Calculated properties

1. intermetallic ScCuGa2 (R-3m): PET-MAD-S 1.6 (machine-learned potential) second-order elastic constant C44 52.91 GPa, Poisson's ratio (Hill) 0.253, vL (polycrystal) 5.074 km s⁻¹, aggregate shear-wave velocity VS 2.918 km s⁻¹, Debye temperature from elastic constants 376.3 K
2. BaCuAs (P-6m2): PBEsol DOS within ~0.2 eV of EF 0.350 states/eV per atom, average electron speed at the Fermi level 1.683 10⁵ m/s, polycrystalline shear modulus in the Voigt-Reuss-Hill approximation 37.35 GPa, Young's modulus E in the Hill approximation 92.64 GPa, second-order elastic constant C11 123.7 GPa, second-order elastic constant C12 39.81 GPa
3. intermetallic Hf2ZnIn (P4/mmm): PET-MAD-S 1.6 (machine-learned potential) polycrystalline shear modulus in the Voigt-Reuss-Hill approximation 46.91 GPa, Young's modulus E in the Hill approximation 121.4 GPa, second-order elastic constant C11 157.9 GPa, second-order elastic constant C12 61.44 GPa, second-order elastic constant C13 78.98 GPa, second-order elastic constant C33 130.6 GPa
4. intermetallic Pd2AuAl (P4/mmm): LDA second-order elastic constant C13 180.3 GPa, second-order elastic constant C33 234.2 GPa, second-order elastic constant C44 87.74 GPa, Poisson's ratio (Hill) 0.370, vL (polycrystal) 4.649 km s⁻¹, aggregate shear-wave velocity VS 2.109 km s⁻¹
5. stannite Cu2ZnSiTe4 (I-42m): DD-RSH-CAM calculated electronic band gap 1.21 eV [experiment: band gap = 1.47 eV (stannite, 300 K, direct)]
6. bixbyite In2O3 (Ia-3), +1.2% biaxial strain in the (001) plane: LDA calculated minimum direct energy gap 0.880 eV [experiment: unstrained In2O3 (cubic, Ia-3): band gap = 2.8 eV (direct)]
7. HfSi5C6 (R3), (0001) in-plane biaxial strain of +3%, no out-of-plane cell relaxation: PBEsol (remark: without LO-TO splitting) ω_max(Γ) 804 1/cm
8. In2Sb2S3Se3 (R3m), biaxially strained by -1% in the (0001) plane: rVV10 frequency of the lowest Γ-point optical mode (negative values denote imaginary frequencies) 20.01 1/cm
9. nickel boride Ni2B (I4/mcm), under an applied pressure of 4.5 GPa: PET-MAD-S 1.6 (machine-learned potential) average volume per atom 8.4 Å³/atom [experiment: Ni2B (I4/mcm) at ambient pressure: volume = 8.82 Å³/atom (diffraction)]
10. iron silicide FeSi2 (P42/mnm), with the lattice vectors of FeGe2: HLE17 (remark: doubtful: the gap is so narrow that the bands may be crossed or inverted) calculated electronic band gap 0.06 eV [experiment: unstrained FeSi2 (orthorhombic β, Cmce): band gap = 0.85 eV (298 K, direct)]
11. cesium rubidium bismuth fluoride CsRb2BiF6 (R3): PBEsol+D3 me* 2.06 mₑ
12. BaCdSe2O6 (R-3): PBEsol bulk modulus K 59 GPa
13. intermetallic BaAuZn2Ga (Imm2): MACE-MPA-0 (machine-learned potential) polycrystalline shear modulus in the Voigt-Reuss-Hill approximation 10.80 GPa, Young's modulus E in the Hill approximation 29.81 GPa, Poisson's ratio (Hill) 0.380, vL (polycrystal) 2.700 km s⁻¹, aggregate shear-wave velocity VS 1.190 km s⁻¹, Debye temperature from elastic constants 140.1 K
14. intermetallic ZrTiAl6 (P4/mmm): PBEsol (remark: doubtful) DOS within ~0.2 eV of EF 0.556 states/eV per atom
15. Zr3MoRu2Si3 (Amm2): PBEsol ΔEf -0.92 eV/atom
16. intermetallic TiAu2Al (P63/mmc): PBEsol average volume per atom 17.0 Å³/atom